Formula	Space group	Theory	Calculated minimum direct energy gap [eV]	expt.
Hg2GeTe4	Pc, #7	hybrid DFT (HSE06)	0.84	Hg2GeTe4 (I-4): band gap = 0.4 eV (polycrystal, Goldsmid-Sharp estimate from the measured Seebeck maximum)